Calculated properties

compound  symmetry  system  method  remark  result  observed
BaFe2HfO6  P4/mmm  -  PBE  doubtful  largest local spin magnetic moment μ_spin 2.239 μ_B  -
NaCoGeO4  #180  -  r²SCAN  -  largest local spin magnetic moment μ_spin 3.010 μ_B  -
CuCl2 (copper dichloride)  -  isolated sheet, uniaxial strain of +1.5% in the sheet plane, transverse to the shortest primitive vector  r²SCAN  -  largest local spin magnetic moment μ_spin 0.544 μ_B  -
AuCrS2 (gold chromium sulfide)  #160  -  PW91  -  largest local spin magnetic moment μ_spin 2.868 μ_B  -
NaCrSe2 (sodium chromium selenide)  #166  -  PBE  -  largest local spin magnetic moment μ_spin 2.828 μ_B  ordered moment 2.3 μB (for Cr, neutron diffraction)
CdCl2-type nickel dichloride  -  -  LDA  -  largest local spin magnetic moment μ_spin 1.406 μ_B  ordered moment 2.11 μB (CdCl2 type, for Ni)
Eu2Pt5Pd2In16 intermetallic  #65  -  PBE+U  -  largest local spin magnetic moment μ_spin 6.730 μ_B  -
MnSiN2 (manganese silicon nitride)  #8  -  r²SCAN  -  largest local spin magnetic moment μ_spin 3.289 μ_B  -
CrCl3 (chromic chloride)  -  isolated sheet  LDA  -  largest local spin magnetic moment μ_spin 2.675 μ_B  -
AlVO2Se2  #187  -  LDA+U  -  largest local spin magnetic moment μ_spin 1.131 μ_B  -
ZnCr2O2Se2  #8  AFM, alternating (010) planes  PBE0  -  largest local spin magnetic moment μ_spin 2.545 μ_B  -
FeMn2As2O9  #108  -  PBE+U  -  largest local spin magnetic moment μ_spin 4.540 μ_B  -
hexagonal close-packed nickel  -  AFM, alternating (0001) planes  PBEsol  -  largest local spin magnetic moment μ_spin 0.155 μ_B  Ni (Fm-3m): ordered moment 0.6 μB (for Ni, reduced to saturation at 0 K)
H2MnO2  -  isolated sheet, both in-plane lattice constants changed by +1%  PBE+D2  -  largest local spin magnetic moment μ_spin 4.178 μ_B  -
MnS (manganese monosulfide)  #194  -3.6% [0001] uniaxial strain  r²SCAN  -  largest local spin magnetic moment μ_spin 4.112 μ_B  unstrained MnS (α, Fm-3m): ordered moment 5 μB (for Mn, 4.2 K)
β-Fe2PO5  I41/amd  -0.5% uniaxial strain along [110]  r²SCAN  -  largest local spin magnetic moment μ_spin 3.899 μ_B; strain-induced change in total energy 0.200 meV atom⁻¹; σ_uniaxial (tensile > 0) -1.034 GPa  unstrained Fe2PO5 (Pnma): ordered moment 4.22 μB (for Fe, the larger of two iron sites, at 12.1 K)
MnVO3F  #63  -  r²SCAN  -  largest local spin magnetic moment μ_spin 3.710 μ_B  -
Ba2NiSn2O7 (barium nickel tin oxide)  #1  -  r²SCAN  -  largest local spin magnetic moment μ_spin 1.680 μ_B  -
Mn4Se3Te  #25  -1.2% [100] uniaxial strain  PBE  -  largest local spin magnetic moment μ_spin 3.923 μ_B; strain-induced change in total energy 0.768 meV atom⁻¹; σ_uniaxial (tensile > 0) -0.881 GPa  -
Ni2S3O9  P63/m  -  r²SCAN  -  largest local spin magnetic moment μ_spin 1.580 μ_B  -
K2VSi3O9  #146  -  PBE+U  -  largest local spin magnetic moment μ_spin 1.010 μ_B  -
Ag2MnSiO4  #31  -  PBE+U  -  largest local spin magnetic moment μ_spin 4.590 μ_B  -
MnBi2Te4 (manganese bismuth telluride)  -  isolated sheet  HSE06  -  largest local spin magnetic moment μ_spin 4.478 μ_B  -
rutile nickel difluoride  #136  -  r²SCAN  -  largest local spin magnetic moment μ_spin 1.739 μ_B  ordered moment 2 μB (rutile, for Ni)